Calculated properties

Q: What does TM give for tetragonal Cu2 Na1 S4 V1 in P$\bar{4}$2m, no. 111 (+2.4% [110] uniaxial strain) (remark: doubtful)?
A: The hole mass (harmonic mean over directions) is 0.858 m_e.

Q: What does MS-PBEl give for trigonal Al4 As2 N1 P1 in P3m1, no. 156 (remark: doubtful: it includes the strain energy of another functional's geometry)?
A: The formation energy is -0.50 eV per atom.

Q: What does HSE06 hybrid DFT give for monoclinic As3 Sb1 Te6 in P2$_1$/m, no. 11?
A: The computed smallest direct gap is 0.837 eV.

Task: estimate the DFT (PBEsol) result for rhombohedral As1 S3 Tl3 in R3m, no. 160 (+0.8% biaxial strain parallel to (0001)) (remark: doubtful).
Answer: mean electronic relative permittivity 11.19 and long-wavelength refractive index (mean over directions) 3.345

Task: estimate the r2SCAN meta-GGA result for tetragonal Mo1 N1 Ta1 in P4/nmm, no. 129 (pressurized to 6 GPa).
Answer: change in volume -1.792 %

Task: estimate the DFT (PBEsol) result for cubic Co5 Ti1 in F$\bar{4}$3m, no. 216.
Answer: net magnetic moment 1.05 μB per atom

Task: estimate the PBEsol+DMFT result for monoclinic Fe3 Mn2 Ni1 in C2/m, no. 12 (pressurized to 9 GPa).
Answer: computed band gap 0.00 eV

Q: What does HSE06+D3 give for monoclinic Au1 Cl3 in P2$_1$/c, no. 14 (+0.5% biaxial strain parallel to (001))?
A: The computed band gap is 2.60 eV.

When Ge1 O4 Zn2 (R-3) is measured, the volume is 13.41 Å³/atom (diffraction).
Task: estimate the PBEsol+U result for tetragonal Ge1 O4 Zn2 in I$\bar{4}$2d, no. 122.
Answer: volume 11.3 Å³ per atom

Task: estimate the HSE06 hybrid DFT result for La$_2$Zr$_2$O$_7$ pyrochlore.
Answer: computed smallest direct gap 5.662 eV

Q: What does HSE06 hybrid DFT give for hexagonal Se1 V1 in P6$_3$/mmc, no. 194 (+2.4% equibiaxial strain in (10$\bar{1}$0), other strain components zero) (remark: not the ground state)?
A: The largest spin moment on one atom is 2.754 μB.

Q: What does MACE-MPA-0 (machine-learned potential) give for orthorhombic Al1 In1 Ni2 in Pmma, no. 51 (shear strain of +1.2% between the [010] and [100] directions)?
A: The energy relative to the unstrained cell is 0.294 meV/atom and the shear stress is 0.491 GPa.

Task: estimate the DFT (PBEsol) result for tetragonal Co1 La1 Pb1 in P4/nmm, no. 129 (remark: without LO-TO splitting).
Answer: highest zone-center phonon frequency 171 cm⁻¹

Task: estimate the HSE06 hybrid DFT result for orthorhombic As2 Ni1 Pd1 Y2 in Pmc2$_1$, no. 26 (-0.8% [010] uniaxial strain).
Answer: density of states within about 0.4 eV of the Fermi level 0.251 states/eV per atom

Measurements on unstrained PdSe2 (Pbca) find a volume of 21.20 Å³/atom (diffraction).
Q: What does revTPSS give for 1T-PdSe2 in P-3m1 (+1.2% uniaxial strain along [0001])?
A: The volume is 20.0 Å³ per atom.

Q: What does DFT-LDA give for monoclinic C$_{20}$H$_8$N$_2$S$_4$ in P2$_1$, no. 4 (pressurized to 6 GPa)?
A: The mean electron effective mass is 5.29 electron masses.

Q: What does optB86b-vdW give for CoNi7 in Fm-3m (remark: doubtful: it includes the strain energy of another functional's geometry)?
A: The formation energy is 0.01 eV per atom.

Q: What does HSE06 hybrid DFT give for tetragonal Bi1 Pd6 Te2 in I4mm, no. 107?
A: The density of states within about 0.2 eV of the Fermi level is 0.339 states/eV per atom.

Q: What does HSE06 hybrid DFT give for tetragonal B1 C1 Fe1 Nb1 in P4/nmm, no. 129?
A: The net magnetic moment is 0.54 μB per atom.

Q: What does AM05 give for hexagonal B2 Fe3 Pu1 in P6/mmm, no. 191 (remark: doubtful)?
A: The volume is 10.0 Å³ per atom.

Q: What does optB88-vdW give for orthorhombic Au1 Cu1 Mn4 Pt2 in C222, no. 21?
A: The computed band gap is 0.00 eV.

Q: What does DFT (PBEsol) give for cubic Ni1 O3 Sm1 in Pm$\bar{3}$m, no. 221 (Pm-3m starting model)?
A: The density of states within about 0.2 eV of the Fermi level is 1.386 states/eV per atom, the spin polarisation near the Fermi level is 87.04 % and the largest spin moment on one atom is 5.100 μB.

Q: What does SevenNet-l3i5 (machine-learned potential) give for tetragonal Ca2 In1 Ir4 Si3 in P$\bar{4}$m2, no. 115?
A: The elastic constant C44 is 19.14 GPa, the Poisson's ratio (Hill average) is 0.406, the longitudinal speed of sound in a polycrystal is 4.333 km/s, the transverse speed of sound in a polycrystal is 1.721 km/s and the elastic Debye temperature is 220.8 K.

Task: estimate the BEEF-vdW result for trigonal Cr1 Se2 Te4 W2 in P3m1, no. 156 ((0001)-layered antiferromagnetic order) (remark: doubtful: it includes the strain energy of another functional's geometry).
Answer: energy relative to the ferromagnetic start -0.57 meV per Cr atom

Task: estimate the r2SCAN meta-GGA result for FePd4Ni4 in C2/m (+2% biaxial strain in the (100) plane, other dimensions held).
Answer: net magnetic moment 0.89 μB per atom

Task: estimate the DFT (PBEsol) result for hexagonal C1 Cr2 In1 in P6$_3$/mmc, no. 194 (lattice fixed to that of V$_2$InC).
Answer: density of states within about 0.2 eV of the Fermi level 1.018 states/eV per atom, spin polarisation near the Fermi level 12.44 % and largest spin moment on one atom 0.774 μB

Q: What does AM05 give for La6HfSc2 in C2/m (C2/m order with 67% unlike pairs) (remark: doubtful: it includes the strain energy of another functional's geometry)?
A: The formation energy is 0.12 eV per atom.

Q: What does HSE06 hybrid DFT give for trigonal As1 Au2 Ca2 Sb1 in P3m1, no. 156 (+1% biaxial strain parallel to (0001))?
A: The computed band gap is 0.00 eV.

Task: estimate the r²SCAN+D3(BJ) result for monoclinic C$_4$H$_{10}$F$_4$PbS$_2$ in P2$_1$/c, no. 14.
Answer: computed smallest direct gap 2.966 eV

Q: What does DFT-LDA give for C10H6Cl2N2O4 in P-1?
A: The computed smallest direct gap is 1.271 eV.

Q: What does BEEF-vdW give for orthorhombic Cu1 Hf1 Pd2 in Pmmn, no. 59?
A: The density of states within about 0.2 eV of the Fermi level is 0.425 states/eV per atom and the energy relative to the I4/mmm structure is 10.98 meV/atom.

Task: estimate the DFT (PBEsol) result for CoPd5 in Cmmm (spins parallel).
Answer: largest spin moment on one atom 2.111 μB, density of states within about 0.4 eV of the Fermi level 1.365 states/eV per atom and spin polarisation near the Fermi level -46.00 %